Calculated properties

r2SCAN meta-GGA run on Cr5CsSe8 in #12, at 0.5 GPa finished: maximum site-projected spin moment = 3.190 Bohr magnetons
HSE12s run on IrF4 in Fdd2 finished: maximum site-projected spin moment = 0.773 Bohr magnetons
mBJ run on Cr2Cu2S5Sr2Te in #6, on the lattice of Ba2Cu2Cr2TeS5 finished: maximum site-projected spin moment = 2.821 Bohr magnetons
r2SCAN meta-GGA run on Cl2HgMn in #12 finished: maximum site-projected spin moment = 4.490 Bohr magnetons
HISS run on Cr2O3 in Immm, spins up-up-down finished: maximum site-projected spin moment = 2.445 Bohr magnetons, ΔE relative to the FM-initialised state = -20.22 meV per Cr atom; vs experiment: Cr2O3 (corundum, R-3c): ordered moment = 2.76 μB (for Cr, extrapolated to 0 K)
LDA+U run on wolframite-type NiMoO4 in P2/c, -3% biaxial strain in the (001) plane finished: maximum site-projected spin moment = 1.643 Bohr magnetons; vs experiment: unstrained NiMoO4 (C2/m): ordered moment = 1.62 μB (for Ni, 1.5 K, neutron powder diffraction)
TM run on Ag2NiPd9 in #123 (remark: doubtful: the k-mesh, or the interpolation on it, may be too coarse) finished: maximum site-projected spin moment = 0.944 Bohr magnetons
r2SCAN meta-GGA run on O8U3 in #65, +2.25% biaxial strain in the (010) plane finished: maximum site-projected spin moment = 0.778 Bohr magnetons, strain energy = 66.47 meV per atom, mean in-plane stress (negative in compression) = 10.10 GPa
HSE03 run on Cr2MnNbO8 in #8 finished: maximum site-projected spin moment = 2.753 Bohr magnetons
HSE06 hybrid DFT run on BaCuNiF6 in C2 finished: maximum site-projected spin moment = 1.785 Bohr magnetons
PBEsol+SOC run on Gd2HfN2S2 in #139 finished: maximum site-projected spin moment = 6.718 Bohr magnetons, maximum absolute m_orb over all atomic sites = 0.040 Bohr magnetons
DFT (PBEsol) run on HfNiO6Sr2 in #123 finished: maximum site-projected spin moment = 0.000 Bohr magnetons
r2SCAN meta-GGA run on B2O6SnV in #148, -2.4% uniaxial strain along [0001] finished: maximum site-projected spin moment = 1.068 Bohr magnetons, strain energy = 2.007 meV per atom, applied uniaxial stress (σ > 0 for tension) = -2.170 GPa
PBE+U run on B4Eu3Rh in #71 finished: maximum site-projected spin moment = 6.780 Bohr magnetons
HSE06 hybrid DFT run on CoF3K in #123, +1.5% uniaxial strain along [001] finished: maximum site-projected spin moment = 2.777 Bohr magnetons; vs experiment: unstrained CoF3K (P4/mmm): ordered moment = 3.33 μB (powder, for Co, neutron diffraction)
r2SCAN meta-GGA run on BaCoO6Ta in #149, spins up-up-down finished: maximum site-projected spin moment = 1.456 Bohr magnetons, energy relative to the state initialized with parallel spins = -1.721 meV per Co atom